First-principles data

Crystal, Space group, Functional, Result, measured
Tl2CaP4O12, I-4, r2SCAN, thallium electric field gradient (Vzz) -8.35 ×10²¹ V/m²; Tl quadrupolar asymmetry parameter ηQ 0.56; calcium electric field gradient (Vzz) -0.34 ×10²¹ V/m²; Ca quadrupolar asymmetry parameter ηQ 0.00; modulus of the calcium nuclear quadrupole coupling e²Qq/h 0.332 MHz; highest Ca NQR frequency 0.071 MHz, -
MoTi, "Imma, orthorhombic", r2SCAN, titanium electric field gradient (Vzz) -1.41 ×10²¹ V/m²; Ti quadrupolar asymmetry parameter ηQ 0.13; modulus of the titanium nuclear quadrupole coupling e²Qq/h 8.44 MHz; highest Ti NQR frequency 1.80 MHz; molybdenum electric field gradient (Vzz) 3.28 ×10²¹ V/m²; Mo quadrupolar asymmetry parameter ηQ 0.12, -
SnMgYb, "P6̄2m, hexagonal", r2SCAN, magnesium electric field gradient (Vzz) 0.52 ×10²¹ V/m²; Mg quadrupolar asymmetry parameter ηQ 0.73; modulus of the magnesium nuclear quadrupole coupling e²Qq/h 2.52 MHz; highest Mg NQR frequency 0.699 MHz, -
MnMg₁₄LiO₁₆, "Pmmm, orthorhombic", r²SCAN+U, lithium electric field gradient (Vzz) 0.25 ×10²¹ V/m²; Li quadrupolar asymmetry parameter ηQ 0.37; modulus of the lithium nuclear quadrupole coupling e²Qq/h 0.237 MHz; highest Li NQR frequency 0.121 MHz; manganese electric field gradient (Vzz) 3.53 ×10²¹ V/m²; Mn quadrupolar asymmetry parameter ηQ 0.34, -
Mo₆NiTe₈, "P1, triclinic", r2SCAN, nickel electric field gradient (Vzz) -4.80 ×10²¹ V/m²; Ni quadrupolar asymmetry parameter ηQ 0.68; modulus of the nickel nuclear quadrupole coupling e²Qq/h 18.8 MHz; highest Ni NQR frequency 10.1 MHz, -
ZrSrO₃, "R3̄, rhombohedral", r2SCAN, strontium electric field gradient (Vzz) 1.04 ×10²¹ V/m²; Sr quadrupolar asymmetry parameter ηQ 0.00; modulus of the strontium nuclear quadrupole coupling e²Qq/h 7.64 MHz; highest Sr NQR frequency 1.27 MHz; zirconium electric field gradient (Vzz) 2.11 ×10²¹ V/m²; Zr quadrupolar asymmetry parameter ηQ 0.00, "ZrSrO3 (Pnma): field gradient asymmetry 0.62 (for Sr, by nuclear magnetic resonance), quadrupole coupling 31.2 MHz (for Sr, for ⁸⁷Sr, by nuclear magnetic resonance)"
C₁₁H₁₉NO, "P2₁, monoclinic", r²SCAN+rVV10, oxygen electric field gradient (Vzz) 15.7 ×10²¹ V/m²; O quadrupolar asymmetry parameter ηQ 0.96; modulus of the oxygen nuclear quadrupole coupling e²Qq/h 9.72 MHz; highest O NQR frequency 2.59 MHz; nitrogen electric field gradient (Vzz) -8.08 ×10²¹ V/m²; N quadrupolar asymmetry parameter ηQ 0.22, -
In₅ZnZr₂, "Pbam, orthorhombic", r2SCAN, zinc electric field gradient (Vzz) 3.90 ×10²¹ V/m²; Zn quadrupolar asymmetry parameter ηQ 0.05; modulus of the zinc nuclear quadrupole coupling e²Qq/h 11.5 MHz; highest Zn NQR frequency 3.45 MHz, -
Sc6SiTe5, C2/m, r2SCAN, silicon electric field gradient (Vzz) 0.16 ×10²¹ V/m²; Si quadrupolar asymmetry parameter ηQ 0.75, -
FrOH·H₂O, "Cmc2₁, orthorhombic", r2SCAN, francium electric field gradient (Vzz) -5.41 ×10²¹ V/m²; Fr quadrupolar asymmetry parameter ηQ 0.76, -
RhScGe, "P4/nmm, tetragonal", r2SCAN, scandium electric field gradient (Vzz) -2.32 ×10²¹ V/m²; Sc quadrupolar asymmetry parameter ηQ 0.00; modulus of the scandium nuclear quadrupole coupling e²Qq/h 12.4 MHz; highest Sc NQR frequency 2.65 MHz; rhodium electric field gradient (Vzz) -0.32 ×10²¹ V/m²; Rh quadrupolar asymmetry parameter ηQ 0.00, -
NaTl2AgSe2, Ibam, r²SCAN+rVV10, silver electric field gradient (Vzz) 0.59 ×10²¹ V/m²; Ag quadrupolar asymmetry parameter ηQ 0.94; selenium electric field gradient (Vzz) 9.31 ×10²¹ V/m²; Se quadrupolar asymmetry parameter ηQ 0.81, -